First-principles data

Compound	Symmetry	Case	Theory	Remark	Result	observed
zincblende InBi	-	-	r2SCAN+rVV10	-	mean atomic volume 37.8 Å³/atom	InBi (P4/nmm): volume = 29.88 Å³/atom (diffraction)
Ca2Mn3O8	C2/m	-	r2SCAN+U	-	E(lowest collinear) − E(spin spiral) 0.0 meV per magnetic atom; twist rate of the spin spiral 0 ° per nm; deviation from collinearity of the nearest mutually rotated spins in the spin spiral 0.00 degrees; portion of the energy cost of twisting the magnetic order offset by frustrated couplings 5 %	-
PdTl2	I4/mcm	-	r²SCAN	-	calculated density 12.65 g/cc; energy above the convex hull of competing phases 5 meV per atom; atomization energy per atom 2.92 eV/atom; N(EF) 0.40 per eV per atom	-
MnCoGa(0001) surface	P-3m1	-	r²SCAN	-	E_vac − EF 3.67 eV	-
beta1-Cu3Al	-	-	r²SCAN	-	mean atomic volume 12.1 Å³/atom	-
TaGe(100) surface	P2_13	-	PBEsol	-	E_vac − EF 4.22 eV	-
BaGeTeO6	P-6c2	-	the Bethe-Salpeter equation (on r2SCAN's bands, from G0W0's gap)	-	calculated first bright exciton energy (based on the G0W0 gap) 5.72 eV	-
Ti4NbIn3	I4/mmm	-	r2SCAN+rVV10	-	position of the highest-frequency line in the Nb-93 NQR spectrum 2.34 MHz	-
ScPt2In2(01-11) surface	P-3m1	-	r2SCAN+rVV10	-	E_vac − EF 4.24 eV	-
Cd4TeSeS2	I-42m	(102) surface	r²SCAN	-	ionisation energy 5.92 eV	-
CaTaN2	R-3m	-	r²SCAN	-	transparency bandwidth above the lowest plasmon energy 0.00 eV; spectral width of the hyperbolic region 0.47 eV; CIE 1976 a,b chroma 2; lightness L* 57; a* (+ red, − green) 2; CIELAB b* 0.0	-
Gd2Mo4O15	P-1	-	r²SCAN	-	formation enthalpy -2.58 eV/atom	-
Hf3C2N(10-12) surface	P-3m1	-	r²SCAN	-	E_vac − EF 2.98 eV	-
MnV2O5(100) surface	Cmcm	-	r²SCAN	-	surface formation energy 0.91 J m⁻²	-
ordered MgSe0.5S0.5	P-4m2	-	AMSET without the carriers' screening of phonons (r2SCAN's bands fitted to HSE06's, with spin-orbit coupling)	-	μp at 600 K from AMSET 3 cm² V⁻¹ s⁻¹; peak thermoelectric power factor (PF) for holes calculated with AMSET at 600 K 9.0 μW/(cm K²); S (AMSET, p = 10¹⁹ cm⁻³, T = 600 K) 534 uV/K; figure of merit zT at 600 K and optimal hole doping, using an assumed value of κl 0.41; μh (AMSET, 600 K, second-best axis) 3 cm² V⁻¹ s⁻¹; hole POP scattering rate at 600 K (undoped crystal) 343.8 per ps	-
PrHg6	P4/mmm	-	r²SCAN	4f moments left out	net spin moment 0.00 Bohr magnetons per atom	-
Sn2Te3	R-3m	element: Sn	r2SCAN, calibrated	-	¹¹⁹Sn Mössbauer isomer shift 2.57 mm/s	-
FeCo2	I4/mmm	-	r²SCAN	-	mean atomic volume 11.2 Å³/atom	-
CuGe2As3	Cc	-	r²SCAN	-	lowest mode Grüneisen parameter among Γ-point phonons above 50 cm⁻¹ -1.12; Grüneisen constant of the highest-wavenumber vibration at the Brillouin zone centre 1.32; pressure derivative of the highest zone-centre vibrational frequency 5.06 cm⁻¹ per GPa; ω_max(Γ) without LO-TO splitting 277 cm-1; dω/dP of the highest Raman-active mode 5.06 cm⁻¹ per GPa; bulk modulus K under hydrostatic loading 72 GPa	-
NbNiSi	Pnma	spin-orbit: if heavy	linear response in r2SCAN	-	electron-phonon interaction constant λ 0.48	-
Bi2GeTe4	R-3m	-	HSE06	-	calculated band-gap energy 0.89 eV	band gap = 0.19 eV (trigonal)
BaCu2Te2	Pnma	-	r²SCAN	-	calculated density 6.67 g/cc; energy above the convex hull of competing phases 28 meV per atom; atomization energy per atom 3.74 eV/atom	-
LiTl(CN)4	P-43m	-	a calculation of effective masses (r2SCAN on HSE06's structure, without spin-orbit coupling)	-	DOS effective mass of electrons mde 2.47 m_0; m*_DOS,h 21.16 m_0; average effective mass of holes 5.74 m_0; smallest splitting between the lowest and next conduction bands near the conduction band minimum 0.33 eV; electron effective mass in the lightest direction 3.09 m_0; electron effective mass in the heaviest direction 3.09 m_0	-
TlV3O9(11-1) surface	C2/c	-	r²SCAN	-	surface formation energy 0.59 J m⁻²	-